Simulation summary

Tersoff (force field) run on hexagonal-diamond Ge (P63/mmc) finished: volume = 22.6 Å³ per atom; vs expt.: Ge (Fd-3m): volume = 22.64 Å³/atom (298 K, diffraction)
MACE-MPA-0 (machine-learned potential) run on cubic KCdF3 (Pm-3m) finished: volume = 18.0 Å³ per atom; vs expt.: KCdF3 (Pnma): volume = 16.13 Å³/atom (diffraction)
PBE run on Mg2CdIn2SiO8 (Cm), -1.6% biaxial strain in the (001) plane finished: volume = 12.2 Å³ per atom
PBE run on KLiO (F-43m) finished: volume = 16.7 Å³ per atom
MACE-MPA-0 (machine-learned potential) run on Mg2Sn2GeO8 (C2/m) finished: volume = 12.2 Å³ per atom
PBEsol run on TaSbO5 (I4mm) finished: volume = 18.4 Å³ per atom
LDA run on cubic CsPbF3, +1% uniaxial strain along [111] finished: volume = 21.0 Å³ per atom; vs expt.: unstrained CsPbF3 (Pm-3m): volume = 22.12 Å³/atom (diffraction)
PBEsol run on CsCl-type IrAl finished: volume = 13.4 Å³ per atom
LDA run on SbGaSeTe2 (R3m) finished: volume = 26.8 Å³ per atom
r2SCAN run on CaZn2Sb2 (P-3m1) finished: volume = 25.6 Å³ per atom; vs expt.: volume = 25.50 Å³/atom (diffraction)
rVV10+U run on BaSrZrSnO6 (Pmmm) finished: volume = 14.6 Å³ per atom
SevenNet-0 (machine-learned potential) run on CuPt-ordered GaAlAs2 (R3m), +2.4% biaxial strain in the (0001) plane finished: volume = 24.4 Å³ per atom
PBE+D3(BJ) run on Cd2Sb2Te5 (P-3m1), +1.5% uniaxial strain along [11-20] finished: volume = 29.5 Å³ per atom
PBE run on SmLa2Co11 (Immm) finished: volume = 16.2 Å³ per atom
PBEsol run on Sn2SbTaO6 (P4/mmm), at 8 GPa finished: volume = 13.4 Å³ per atom
PBEsol run on Ni2In-type Mg2Sn finished: volume = 22.4 Å³ per atom; vs expt.: Mg2Sn (Fm-3m): volume = 25.80 Å³/atom (diffraction)